Q: What does DFT-r2SCAN give for TiVGeC (P3̄m1)?
A: The width of the energy window where the principal components of Re ε differ in sign is 0.00 eV, the CIELAB chroma C*ab is 3, the CIELAB lightness is 74, the a* (redness/greenness) is 3, the CIELAB yellow-blue coordinate b* is 0.0 and the plasma energy (minimum over polarisation directions) is 2.89 eV.

Q: What does a photodiode's simulation (drift-diffusion, with HSE06's gap and AMSET on r²SCAN's bands) give for ordered Ge₀.₁₂₅Si₀.₈₇₅ (P4̄3m)?
A: The photodiode f_3dB is 101.41 GHz, the bandwidth-efficiency product is 15.73 GHz, the saturation current density J_sat is 13996.8 A/cm² and the QE (λ = 580 nm) is 16 %.

Q: What does r²SCAN+rVV10, with independent particles give for In₂BiAs (I4̄2d)?
A: The film k at 193 nm is 2.12 and the real part of the film's complex refractive index at 193 nm is 0.93.

Task: estimate the DFT-HSE06 result for Ho2CuS (Cmcm) (remark: without scattering by electrons; metallic, and in good metals electrons carry most of the heat; the lattice part leaves out scattering by electrons, so may be too high).
Answer: κL along a at room temperature (HSE06, BTE) 6.48 W m-1 K-1, BTE-calculated LTC along the b axis at room temperature using HSE06 1.96 W m-1 K-1, κL along c at room temperature (HSE06, phonon BTE) 6.94 W m-1 K-1, average isotopically pure lattice thermal conductivity at room temperature (BTE, HSE06) 5.16 W m-1 K-1 and lattice thermal conductivity along the most conductive direction at room temperature from the Boltzmann transport equation with HSE06 6.94 W m-1 K-1

Q: What does DFT-r2SCAN give for a (211) slab of TiSb₂ (I4/mcm)?
A: The work function φ is 4.42 eV.

Task: estimate the DFT-r2SCAN result for a (101̄) slab of Mg₃NiSi₃ (C2/m) (NM calculation).
Answer: work function φ 3.86 eV

Q: What does DFT-HSE06 give for Sr₂YNbO₆ (P2₁/c)?
A: The computed band gap Eg is 4.89 eV.
In the lab, it shows a band gap of 3.9 eV (powder, diffuse reflectance).

Q: What does TASK give for CuAlSiSe₄ (I4̄)?
A: The computed band gap Eg is 2.88 eV.

Q: What does DFT-r2SCAN give for a (213̄1) slab of Chevrel-phase Mo₃S₄?
A: The γ_surf is 0.54 J/m².

Task: estimate the r²SCAN+rVV10 result for V₅S₈ (C2/m).
Answer: shear modulus 54 GPa and modulus of elasticity in tension 130 GPa

Q: What does DFT-HSE06 give for Ba₃WN₄ (Pbca)?
A: The heat of formation is -0.95 eV per atom.

Q: What does r²SCANh give for CdRh2O4 (Fd-3m)?
A: The high-frequency dielectric constant ε∞ is 6.27, the frequency of the lowest Γ-point optical mode is 126 cm^-1 and the max. Gamma-point phonon frequency (incl. LO/TO splitting) is 652 cm^-1.